{"formula": "Cd2B2O5 (cadmium pyroborate)", "sg": "P-1", "case": "+1.5% (010) biaxial strain", "xc": "DFT (PBE)", "lattice constant a [angstrom]": 3.578, "unit cell dimension b [angstrom]": 6.371, "length of lattice vector c [angstrom]": 10.22, "mass per unit volume [g/cm³]": 4.852, "mean nearest-neighbour distance [angstrom]": 1.570, "minimum first-shell coordination distance d_min of Cd [angstrom]": 2.249, "observed": "Cd2B2O5 (P-1): a = 3.449, b = 6.36, c = 9.95 Å (X-ray structure determination, on the paper's own axes)"}
{"formula": "Ta3VS10", "sg": "Pmm2", "case": "under an applied pressure of 2 GPa", "xc": "DFT (PBE)", "lattice constant a [angstrom]": 4.587, "unit cell dimension b [angstrom]": 8.769, "length of lattice vector c [angstrom]": 7.517, "mass per unit volume [g/cm³]": 5.022, "mean nearest-neighbour distance [angstrom]": 2.306, "minimum first-shell coordination distance d_min of Ta [angstrom]": 2.245}
{"formula": "Sr2TiTaO6", "sg": "P4/mmm", "xc": "DFT (PBE)", "lattice constant a [angstrom]": 4.010, "length of lattice vector c [angstrom]": 8.033, "mass per unit volume [g/cm³]": 6.428, "mean nearest-neighbour distance [angstrom]": 2.148, "minimum first-shell coordination distance d_min of Ta [angstrom]": 2.002, "distance from Ta to its farthest first-shell neighbor [angstrom]": 2.005}
{"formula": "Ta2W3Ge2Si8", "sg": "Fmm2", "case": "+1% biaxial strain in the (001) plane", "xc": "r2SCAN meta-GGA", "lattice constant a [angstrom]": 4.655, "unit cell dimension b [angstrom]": 23.27, "length of lattice vector c [angstrom]": 7.965, "mass per unit volume [g/cm³]": 9.881, "mean nearest-neighbour distance [angstrom]": 2.635, "minimum first-shell coordination distance d_min of Ta [angstrom]": 2.657}
{"formula": "TiPt3Si3Ge", "sg": "Pm", "case": "-2% uniaxial deformation along [010]", "xc": "DFT (PBE)", "lattice constant a [angstrom]": 5.633, "unit cell dimension b [angstrom]": 3.557, "length of lattice vector c [angstrom]": 6.330, "mass per unit volume [g/cm³]": 10.34, "mean nearest-neighbour distance [angstrom]": 2.466, "minimum first-shell coordination distance d_min of Pt [angstrom]": 2.422}
{"formula": "TiRu2IrO8", "sg": "P2/m", "xc": "DFT (PBE)", "lattice constant a [angstrom]": 4.558, "unit cell dimension b [angstrom]": 3.112, "length of lattice vector c [angstrom]": 9.124, "mass per unit volume [g/cm³]": 7.316, "mean nearest-neighbour distance [angstrom]": 1.976, "lattice parameter β (conventional cell) [degrees]": 90.00}
{"formula": "Mo2V2S7Te", "sg": "P3m1", "case": "-1% (0001) biaxial strain", "xc": "PBE+D3(BJ)", "lattice constant a [angstrom]": 3.157, "length of lattice vector c [angstrom]": 24.04, "mass per unit volume [g/cm³]": 5.166, "mean nearest-neighbour distance [angstrom]": 2.393, "minimum first-shell coordination distance d_min of Mo [angstrom]": 2.372, "distance from Mo to its farthest first-shell neighbor [angstrom]": 2.401}
{"formula": "Li5AgCl6", "sg": "C2/m", "case": "-2% (010) biaxial strain", "xc": "DFT-LDA", "lattice constant a [angstrom]": 18.26, "unit cell dimension b [angstrom]": 3.626, "length of lattice vector c [angstrom]": 6.081, "mass per unit volume [g/cm³]": 3.106, "mean nearest-neighbour distance [angstrom]": 2.463, "minimum first-shell coordination distance d_min of Cl [angstrom]": 2.427}
{"formula": "MgVPCl", "sg": "P4/mmm", "case": "-2.25% (001) biaxial strain", "xc": "DFT (PBE)", "lattice constant a [angstrom]": 3.641, "length of lattice vector c [angstrom]": 5.144, "mass per unit volume [g/cm³]": 3.449, "mean nearest-neighbour distance [angstrom]": 2.572, "minimum first-shell coordination distance d_min of Cl [angstrom]": 2.572, "distance from Cl to its farthest first-shell neighbor [angstrom]": 2.575}
{"formula": "LuSc3Ga2Al2O12", "sg": "R3", "case": "-1.2% uniaxial deformation along [0001]", "xc": "DFT (PBE)", "lattice constant a [angstrom]": 5.213, "length of lattice vector c [angstrom]": 27.02, "mass per unit volume [g/cm³]": 5.446, "mean nearest-neighbour distance [angstrom]": 1.959, "minimum first-shell coordination distance d_min of Al [angstrom]": 1.873, "distance from Al to its farthest first-shell neighbor [angstrom]": 2.001}
{"formula": "TaWC2", "sg": "Pmm2", "case": "-1% (001) biaxial strain", "xc": "r2SCAN meta-GGA", "lattice constant a [angstrom]": 2.828, "unit cell dimension b [angstrom]": 2.949, "length of lattice vector c [angstrom]": 5.195, "mass per unit volume [g/cm³]": 14.90, "mean nearest-neighbour distance [angstrom]": 2.206, "minimum first-shell coordination distance d_min of C [angstrom]": 2.188}
{"formula": "PtZnAl4", "sg": "I422", "case": "-0.8% uniaxial deformation along [001]", "xc": "DFT-LDA", "lattice constant a [angstrom]": 6.139, "length of lattice vector c [angstrom]": 4.927, "mass per unit volume [g/cm³]": 6.588, "mean nearest-neighbour distance [angstrom]": 2.578, "minimum first-shell coordination distance d_min of Zn [angstrom]": 2.464, "distance from Zn to its farthest first-shell neighbor [angstrom]": 2.635}
{"formula": "NiSbTe4", "sg": "P2/m", "case": "+0.8% uniaxial deformation along [100]", "xc": "PBE+D3(BJ)", "lattice constant a [angstrom]": 5.301, "unit cell dimension b [angstrom]": 3.987, "length of lattice vector c [angstrom]": 7.377, "mass per unit volume [g/cm³]": 7.366, "mean nearest-neighbour distance [angstrom]": 2.698, "minimum first-shell coordination distance d_min of Ni [angstrom]": 2.627}
{"formula": "Cr3Co3Ir2", "sg": "P-6m2", "case": "-0.8% (0001) biaxial strain", "xc": "DFT-LDA", "lattice constant a [angstrom]": 5.035, "length of lattice vector c [angstrom]": 4.034, "mass per unit volume [g/cm³]": 13.45, "mean nearest-neighbour distance [angstrom]": 2.454, "minimum first-shell coordination distance d_min of Co [angstrom]": 2.455, "distance from Co to its farthest first-shell neighbor [angstrom]": 2.580}
{"formula": "PtZnSn2", "sg": "P-3m1", "xc": "DFT-LDA", "lattice constant a [angstrom]": 4.273, "length of lattice vector c [angstrom]": 5.111, "mass per unit volume [g/cm³]": 10.23, "mean nearest-neighbour distance [angstrom]": 2.642}
{"formula": "ordered Si0.5Sn0.5", "sg": "Cm", "case": "+0.75% uniaxial deformation along [010]", "xc": "r2SCAN meta-GGA", "lattice constant a [angstrom]": 14.03, "unit cell dimension b [angstrom]": 4.240, "length of lattice vector c [angstrom]": 6.002, "mass per unit volume [g/cm³]": 4.518, "mean nearest-neighbour distance [angstrom]": 2.495, "minimum first-shell coordination distance d_min of Sn [angstrom]": 2.601}
{"formula": "Zr6Mn8Ni8Ge7", "sg": "Fm-3m", "xc": "DFT (PBE)", "lattice constant a [angstrom]": 11.72}
{"formula": "Eu2Mn15Ga2C3", "sg": "R-3m", "xc": "PBE+U", "lattice constant a [angstrom]": 8.754, "length of lattice vector c [angstrom]": 12.69}
{"formula": "NbWS3Se", "sg": "P3m1", "case": "+1% (0001) biaxial strain", "xc": "PBE+D3(BJ)", "lattice constant a [angstrom]": 3.282, "length of lattice vector c [angstrom]": 12.16, "mass per unit volume [g/cm³]": 6.617, "mean nearest-neighbour distance [angstrom]": 2.462, "minimum first-shell coordination distance d_min of S [angstrom]": 2.435, "distance from S to its farthest first-shell neighbor [angstrom]": 2.444}
{"formula": "ZrSnS4", "case": "free-standing 2D crystal", "xc": "DFT (PBE)", "lattice constant a [angstrom]": 3.678, "unit cell dimension b [angstrom]": 6.477, "mean nearest-neighbour distance [angstrom]": 2.571, "thickness t measured between outermost atomic centres [angstrom]": 2.931}
{"formula": "TaNbN2", "sg": "P3m1", "case": "at 10 GPa", "xc": "r2SCAN meta-GGA", "lattice constant a [angstrom]": 3.102, "length of lattice vector c [angstrom]": 18.09, "mass per unit volume [g/cm³]": 9.973, "mean nearest-neighbour distance [angstrom]": 1.953, "minimum first-shell coordination distance d_min of N [angstrom]": 1.943, "distance from N to its farthest first-shell neighbor [angstrom]": 2.093}
{"formula": "Ga3Al2PAs4", "sg": "R3m", "xc": "DFT (PBE)", "lattice constant a [angstrom]": 4.026, "length of lattice vector c [angstrom]": 49.30, "mass per unit volume [g/cm³]": 4.274, "mean nearest-neighbour distance [angstrom]": 2.451, "minimum first-shell coordination distance d_min of P [angstrom]": 2.386, "distance from P to its farthest first-shell neighbor [angstrom]": 2.441}
{"formula": "In2S3 (diindium trisulfide)", "sg": "R-3c", "case": "+1.6% (0001) biaxial strain", "xc": "DFT (PBE)", "lattice constant a [angstrom]": 6.769, "length of lattice vector c [angstrom]": 17.64, "mass per unit volume [g/cm³]": 4.638, "mean nearest-neighbour distance [angstrom]": 2.615, "minimum first-shell coordination distance d_min of S [angstrom]": 2.615, "distance from S to its farthest first-shell neighbor [angstrom]": 2.749, "observed": "unstrained In2S3 (I41/amd): density 4.63 g/cm³; unstrained In2S3 (R-3c): a = 6.561, c = 17.57 Å (diffraction)"}
{"formula": "Fe2CoNi", "sg": "R3m", "xc": "DFT (PBE)", "lattice constant a [angstrom]": 2.512, "length of lattice vector c [angstrom]": 24.97, "mass per unit volume [g/cm³]": 8.375, "mean nearest-neighbour distance [angstrom]": 2.508}
{"formula": "Fe2PtNi5", "sg": "P4/mmm", "case": "+0.5% uniaxial deformation along [001]", "xc": "DFT (PBEsol)", "lattice constant a [angstrom]": 3.567, "length of lattice vector c [angstrom]": 7.106, "mass per unit volume [g/cm³]": 11.03, "mean nearest-neighbour distance [angstrom]": 2.479, "minimum first-shell coordination distance d_min of Ni [angstrom]": 2.465, "distance from Ni to its farthest first-shell neighbor [angstrom]": 2.571}
{"formula": "V4AlC3 MAX phase", "sg": "P6_3/mmc", "case": "+4.5% (0001) biaxial strain", "xc": "DFT (PBE)", "lattice constant a [angstrom]": 3.057, "length of lattice vector c [angstrom]": 22.19, "mass per unit volume [g/cm³]": 4.933, "mean nearest-neighbour distance [angstrom]": 2.164, "minimum first-shell coordination distance d_min of C [angstrom]": 2.037, "distance from C to its farthest first-shell neighbor [angstrom]": 2.138, "observed": "unstrained V4AlC3 (P63/mmc): a = 2.93, c = 22.74 Å, density 5.16 g/cm³ (theoretical density from lattice parameters)"}
{"formula": "ScGa3O6", "sg": "Cm", "case": "+0.8% biaxial strain in the (001) plane", "xc": "DFT (PBEsol)", "lattice constant a [angstrom]": 11.22, "unit cell dimension b [angstrom]": 3.073, "length of lattice vector c [angstrom]": 6.428, "mass per unit volume [g/cm³]": 5.461, "mean nearest-neighbour distance [angstrom]": 1.919, "minimum first-shell coordination distance d_min of Sc [angstrom]": 1.982}
{"formula": "Ba2ZrTiO6", "sg": "Pmm2", "xc": "DFT (PBE)", "lattice constant a [angstrom]": 4.148, "unit cell dimension b [angstrom]": 8.197, "length of lattice vector c [angstrom]": 4.229, "mass per unit volume [g/cm³]": 5.888, "mean nearest-neighbour distance [angstrom]": 2.158}
{"formula": "TiTaSi2", "sg": "Immm", "case": "+2% biaxial strain in the (010) plane", "xc": "DFT (PBE)", "lattice constant a [angstrom]": 3.642, "unit cell dimension b [angstrom]": 4.466, "length of lattice vector c [angstrom]": 7.671, "mass per unit volume [g/cm³]": 7.585, "mean nearest-neighbour distance [angstrom]": 2.634, "minimum first-shell coordination distance d_min of Si [angstrom]": 2.622}
{"formula": "Mg3CdZn4O8", "sg": "Pm", "case": "-1% uniaxial strain along [001]", "xc": "DFT (PBEsol)", "lattice constant a [angstrom]": 5.687, "unit cell dimension b [angstrom]": 3.266, "length of lattice vector c [angstrom]": 10.76, "mass per unit volume [g/cm³]": 4.842, "mean nearest-neighbour distance [angstrom]": 1.976, "minimum first-shell coordination distance d_min of Mg [angstrom]": 1.952}
{"formula": "LiNiI3O9", "sg": "P-1", "xc": "PBE+U", "lattice constant a [angstrom]": 7.554, "unit cell dimension b [angstrom]": 7.761, "length of lattice vector c [angstrom]": 8.159}
{"formula": "ZrSiO4 (zirconium(IV) silicate)", "sg": "F-43m", "case": "under an applied pressure of 1.5 GPa", "xc": "DFT (PBEsol)", "remark": "doubtful", "lattice constant a [angstrom]": 8.197, "average nearest-neighbor distance at the 4-coordinate Zr site [angstrom]": 1.932}